First-principles data

We ran PBEsol on a sheet of MoS2 and found that its electron affinity is 4.18 eV.

When SnPt$_3$SSe$_7$ (Pm) is calculated with PBE+D3(BJ), the volume is 20.9 Å³/atom.

When CdZn$_3$S$_4$ (P3m1) is calculated with r2SCAN, the lowest optical phonon at the zone centre (negative if imaginary) is 41.32 cm⁻¹.

When Pb2HfTiO6 (P4mm) is calculated with PBEsol (remark: doubtful), the electron effective mass is 0.95 m_e.

We ran LAK on a 2D sheet of WMoS$_4$ (uniaxial ε = +1% along the shortest lattice translation) and found that its ionization potential is 6.06 eV.

We ran MACE-MPA-0 (machine-learned potential) on InGaSe2 (P4/mmm) and found that its volume is 24.1 Å³/atom.

When WMoTe$_4$ (P2$_1$/m) is calculated with PBE+D3(BJ), the volume is 24.5 Å³/atom.

We ran PBEsol on W3ReS4Te4 (Pm) and found that its density of states within about 0.4 eV of the Fermi level is 0.359 states/eV per atom.

We ran PBEsol on PbLa$_3$As$_3$S (P-6m2) and found that its formation energy is -0.99 eV/atom.

We ran r2SCAN on Mg$_2$SSe (P4/mmm) (uniaxial strain ε = -1.5% along [110]) and found that its electron effective mass is 0.33 m_e.

We ran PBE on Na$_3$SbSeS$_3$ (R3m) (-1.5% biaxial strain parallel to (0001)) and found that its volume is 24.4 Å³/atom.

When ThGa$_{12}$ (Fm-3m) is calculated with PET-OMat-S (machine-learned potential), the formation energy is 0.11 eV/atom.

We ran PW91 on In$_2$AlN$_2$As (P3m1) (remark: doubtful: it includes the strain energy of another functional's geometry) and found that its formation energy is -0.22 eV/atom.

We ran SevenNet-0 (machine-learned potential) on CuO (P63mc) and found that its shear modulus (Hill average) is 16.63 GPa, its Young's modulus (Hill average) is 47.78 GPa, its elastic constant C11 is 146.4 GPa, its elastic constant C12 is 113.1 GPa, its elastic constant C13 is 110.7 GPa and its elastic constant C33 is 160.6 GPa. Measurements on CuO (C2/c) find a shear modulus of 47 GPa (polycrystal, measured elastic data extrapolated to full density) and a Young's modulus of 125 GPa (polycrystal, measured elastic data extrapolated to full density).

When rock-salt SnSe (Fm-3m) is calculated with PBE, the volume is 27.8 Å³/atom. As measured, it has a volume of 27.27 Å³/atom (diffraction).

We ran Tersoff (force field) on SiGe (P-6m2) (-1% biaxial strain parallel to (10-10)) and found that its energy relative to the unstrained cell is 2.527 meV/atom and its mean in-plane stress, positive in tension is -1.927 GPa.

When HfZrSi2 (Pmc21) is calculated with PBE, the lattice constant a is 3.797 Å, the lattice constant b is 5.285 Å, the lattice constant c is 6.957 Å, the density is 7.754 g/cm³, the mean distance to the nearest neighbour is 2.600 Å and the shortest distance from Zr to its first shell of neighbours is 2.727 Å.

We ran PBE on In$_2$PAs (P-4m2) and found that its lattice constant a is 4.292 Å, its lattice constant c is 6.072 Å, its density is 4.982 g/cm³ and its mean distance to the nearest neighbour is 2.614 Å.

We ran SevenNet-l3i5+D3(BJ) (machine-learned potential) on GaAlAs$_2$ (Pmn2$_1$) and found that its volume is 22.9 Å³/atom.

When Au4N3F3 (C2) is calculated with PBE, the lattice constant a is 11.19 Å, the lattice constant b is 4.263 Å, the lattice constant c is 8.102 Å, the density is 9.514 g/cm³, the mean distance to the nearest neighbour is 2.042 Å and the β of the conventional cell is 126.8 °.

When fluorite-type NiSi$_2$ (-1.5% biaxial strain parallel to (001)) is calculated with WC, the density of states within about 0.2 eV of the Fermi level is 0.299 states/eV per atom and the mean Fermi velocity is 6.714 10⁵ m/s.

We ran PBEsol on SnSi$_3$O$_8$ (C2/m) (at p = 9 GPa) and found that its longest distance from Sn to its first shell of neighbours is 2.010 Å and its change in volume is -3.165 %.

When AuCoO$_2$ (R-3m) is calculated with MACE-MPA-0 (machine-learned potential), the volume is 11.7 Å³/atom.

We ran PBEsol on Nb$_2$TiWO$_8$ (Cm) and found that its density of states within about 0.4 eV of the Fermi level is 0.317 states/eV per atom.